Simulation summary

| Compound | Symmetry | System | Functional | Remark | Result | expt. |
|---|---|---|---|---|---|---|
| chalcopyrite magnesium silicon diphosphide | No. 122 | -1.5% strain applied along the [110] axis | r2SCAN meta-GGA | - | directionally averaged hole effective mass (harmonic mean) 0.375 m_0; energy relative to the unstrained structure 1.319 meV/atom; uniaxial stress σ (positive in tension) -1.354 GPa | - |
| HfNbCoSi2 | C2/m | +3% biaxial strain in the (010) plane | r2SCAN meta-GGA | - | cell volume per atom 15.1 Å^3/atom | - |
| Cu3GaTe4 | I-42m | - | GGA-PBEsol | - | lowest optical phonon frequency at Γ (imaginary shown as negative) 59.74 1/cm | - |
| orthorhombic Ge3Se | No. 63 | - | r2SCAN meta-GGA | - | ρ_calc 5.980 g/cm3; average distance from each atom to its closest neighbor 2.659 Å; a 3.417 Å; lattice constant b 9.960 Å; cell length c 9.689 Å; average Ge-site bond length (first coordination sphere) 3.080 Å | - |
| trigonal RhAgCuAl5 | No. 156 | - | GGA-PBEsol | - | density of states within about 0.2 eV of the Fermi energy 0.344 states/eV per atom | - |
| trigonal Sc3UCo6Ge2 | No. 156 | (0001) plane strained biaxially by +3% | PBEsol+SOC | - | cell volume per atom 14.2 Å^3/atom | - |
| β-tridymite silicon(IV) oxide | No. 194 | - | rSCAN | doubtful | directionally averaged hole effective mass (harmonic mean) 1.491 m_0 | - |
| Cu2CdGeTe4 | I-42m | - | B1WC | - | calculated direct band gap 0.669 eV | - |
| ZnSnCl6 | R-3 | +3% biaxial strain in the (0001) plane, other dimensions held | HSE06 hybrid DFT | - | calculated VBM–CBM gap 3.03 eV | - |
| trigonal NbWMoS6 | No. 156 | - | HSE06+D3(BJ) | - | ΔEf -1.10 eV/atom | - |
| Ga4AlBAs6 | P3m1 | - | PET-OMat-S (machine-learned potential) | - | ΔEf -0.20 eV/atom | - |
| tetragonal TiAu2 | No. 139 | - | TM | - | cell volume per atom 16.6 Å^3/atom | volume = 16.74 Å³/atom (diffraction) |
| Ag4InSn2Sb | I4/mmm | - | PET-OMat-S (machine-learned potential) | without LO-TO splitting | highest Γ-point phonon frequency 120 1/cm | - |
| orthorhombic Sc3GaO | No. 47 | - | BEEF-vdW | doubtful: it includes the strain energy of another functional's geometry | total energy with respect to the Pm-3m structure 83.05 meV/atom | - |
| monoclinic TiPtS2Se2 | No. 6 | - | HSE06+D3(BJ) | - | calculated direct band gap 0.942 eV | - |
| kesterite CZGeS | - | - | TASK | - | photon energy at which the absorption coefficient reaches 10 μm⁻¹ 2.110 eV; reflectivity at 589 nm 28.46 %; RI at 589 nm 3.216; extinction coefficient κ (λ = 589 nm) 0.454; RI at 193 nm 2.355; extinction coefficient κ (λ = 193 nm) 1.152 | refractive index = 2.65 (at 886 nm, variable-angle spectroscopic ellipsometry) |
| rhombohedral BeZn4Se2Te3 | No. 160 | - | GGA-PBEsol | - | cell volume per atom 24.5 Å^3/atom | - |
| rhombohedral CrBiTe2 | No. 166 | under an applied pressure of 4.5 GPa | GGA-PBEsol | - | density of states within about 0.4 eV of the Fermi energy 0.511 states/eV per atom | - |
| cubic Ba2PbTiO6 | No. 225 | (001) biaxial strain, ε∥ = +3%, ε⊥ = 0 | GLLB-SC | doubtful | directionally averaged hole effective mass (harmonic mean) 1.518 m_0 | - |
| rhombohedral Pb2CdSnTe4 | No. 160 | - | GW (G0W0 from PBE) | - | calculated direct band gap 0.877 eV | - |
| Sc3In2N5 | Immm | - | GGA-PBEsol | - | cell volume per atom 11.7 Å^3/atom | - |
| Al3S4 | C2/m | - | HISS | - | calculated VBM–CBM gap 0.00 eV | - |
| orthorhombic CrPt2 | No. 71 | - | HSE06 hybrid DFT | not the ground state; doubtful; without LO-TO splitting | highest Γ-point phonon frequency 222 1/cm | - |
| tetragonal tantalum(II) oxide | No. 119 | - | RPA@r²SCAN | - | ΔEf -1.45 eV/atom | - |